When MgS (Fm-3m) is measured, the formation enthalpy is -351.6 kJ/mol (298 K). r2SCAN gives rock-salt MgS (Fm-3m) an energy of formation of -1.7 eV/atom.
r²SCAN+rVV10 predicts that triclinic Sc₃Se₃S (P-1, no. 2) has an energy of formation of -2.0 eV/atom.
r²SCAN+rVV10 gives orthorhombic PtSnS₂ (Pmn2₁, no. 31) an energy of formation of -0.6 eV/atom.
r²SCAN+rVV10 gives LaBi3O6 (Cmcm) a density of 8.61 g/cm³, an energy above competing phases of 15 meV/atom and a cohesive energy of 4.86 eV/atom.
r2SCAN predicts that orthorhombic Ca₃ScAlSb₄ (Cmc2₁, no. 36) has a density of 4.35 g/cm³, an energy above competing phases of 59 meV/atom and a cohesive energy of 3.66 eV/atom.
harmonic phonons in HSE06 (with PBEsol+U's Born charges) gives LiMnAs (P4/nmm) a lowest optical phonon at Γ (negative if imaginary) by HSE06 of 114 cm⁻¹, a highest phonon at Γ without the LO shift by HSE06 of 329 cm⁻¹, a lowest phonon among the waves that double the cell (negative if imaginary) by HSE06 of 37 cm⁻¹, a most imaginary phonon (negative, or 0 if there is none) by HSE06 of 0 cm⁻¹, a top of the phonon spectrum by HSE06 of 380 cm⁻¹ and a mean phonon frequency by HSE06 of 179 cm⁻¹.
r2SCAN gives MnFe2IrB2 (I41md) a volume of 10 Å³/atom.
r2SCAN gives hexagonal TiNiGe (P6₃mc, no. 186) a net moment of 0.0 μB/atom.
r2SCAN gives cubic FeIr₃ (I-43m, no. 217) a shear modulus of 157 GPa and a Young's modulus of 401 GPa.
r2SCAN predicts that the (010) surface of Ba2Fe2O5 (P1) (remark: may be polar) has a surface energy of 0.8 J/m2.
r2SCAN predicts that monoclinic Sr₅C₂Te (Cm, no. 8) has a net moment of 0.1 μB/atom.
r²SCAN+rVV10 gives hexagonal MgMn₂Te₃ (P6₃/mcm, no. 193) a shear modulus of 26 GPa and a Young's modulus of 68 GPa.
r²SCAN+U gives monoclinic Cd₃Fe₉O₁₆ (Cc, no. 9) a density of 5.58 g/cm³.
r2SCAN gives monoclinic Ba₃LaCuAs₄ (Pm, no. 6) a net moment of 0.0 μB/atom.
r²SCAN+rVV10 gives the (210) surface of HgBeTe2 (Pna21) a surface energy of 0.3 J/m2.
Experiment gives Bi2Fe4O9 (Pbam) a bulk modulus of 74 GPa (X-ray diffraction in a diamond anvil cell). r²SCAN+U gives Bi2Fe4O9 (Pbam) a bulk modulus of 89 GPa.
r²SCAN+U gives Sc2Ti3IrO12 (P321) a volume of 11 Å³/atom.
r²SCAN+rVV10 gives triclinic TeSeO (P1, no. 1) an energy of formation of -0.5 eV/atom.
Experiment gives Rb2GeS3 (C2/m) a volume of 30.40 Å³/atom (296 K, diffraction). r²SCAN+rVV10 predicts that monoclinic Rb₂GeS₃ (C2/m, no. 12) has a volume of 30 Å³/atom.
r2SCAN gives monoclinic CuIn₂GeO₆ (C2/c, no. 15) a net moment of 0.0 μB/atom.
r2SCAN predicts that hexagonal Mn₃Pt (P6₃/mmc, no. 194) has a net moment of 0.9 μB/atom.
r2SCAN gives tetragonal Y₂TiAl (P4/nmm, no. 129) (remark: the magnetic order is undecided) a largest atomic moment of 1.03 μB, a magnetisation of 0.24 T, a size of the spin polarisation at Fermi level of 0.00 % and a lead of parallel spins over the best other order of 2 meV per magnetic atom.
HSE06 predicts that tetragonal AgMg₂(PO₄)₂ (I4cm, no. 108) has a calculated least direct gap of 2.47 eV, a density of 3.03 g/cm³ and an energy above competing phases of 34 meV/atom.
r²SCAN+rVV10 predicts that In4Bi3Sb (P4mm) has a density of 8.32 g/cm³, an energy above competing phases of 55 meV/atom, a cohesive energy of 2.65 eV/atom and a states at Fermi level of 0.25 per eV per atom.
r²SCAN+rVV10 gives monoclinic MgZrTe₃ (C2/m, no. 12) a volume of 30 Å³/atom.
r²SCAN+U predicts that Mg3MnVO5 (Cm) has a calculated least direct gap of 2.30 eV.
r2SCAN gives orthorhombic CaPtOF₂ (Pmm2, no. 25) a density of 7.16 g/cm³, an energy above competing phases of 80 meV/atom, a cohesive energy of 5.14 eV/atom and a states at Fermi level of 0.18 per eV per atom.
r²SCAN+rVV10 gives monoclinic Sr₃C₄Te (C2/m, no. 12) a density of 3.91 g/cm³, an energy above competing phases of 42 meV/atom and a cohesive energy of 5.49 eV/atom.
r²SCAN+rVV10 predicts that Y2O2Te (P63/mmc) has an energy of formation of -3.2 eV/atom.
r²SCAN+rVV10 gives triclinic ScAs₃Se₆ (P-1, no. 2) an energy of formation of -0.6 eV/atom.
r²SCAN+rVV10 gives the (110) facet of orthorhombic MgAgBi (Pnma, no. 62) a surface energy of 0.6 J/m2.
r²SCAN+U+rVV10 predicts that trigonal MnWO₄(SeO₃) (P-3, no. 147) has a largest atomic moment of 2.58 μB and a lead of parallel spins over the best other order of -5 meV per magnetic atom.